{"compound": "C40 TaSi2", "space_group": "P6422", "method": "r2SCAN", "mean atomic volume [Å3/atom]": 14.4, "lab value": "volume = 14.47 Å³/atom (diffraction)"}
{"compound": "tetragonal TiNbMn2", "space_group": "P4/mmm", "system": "in the HfNbMn2 lattice", "method": "MGGAC", "remark": "doubtful", "net magnetic moment μ [μ_B/atom]": 0.16}
{"compound": "SrMnTeO6", "space_group": "P312", "method": "r2SCAN", "θD from the mean sound velocity [K]": 456.5}
{"compound": "tetragonal SrPbMo2O8", "space_group": "I-4", "system": "+0.8% strain applied along the [001] axis", "method": "HSE06+BSE", "first bright exciton energy EX [eV]": 3.706, "589 nm refractive index with excitonic contributions included": 2.264}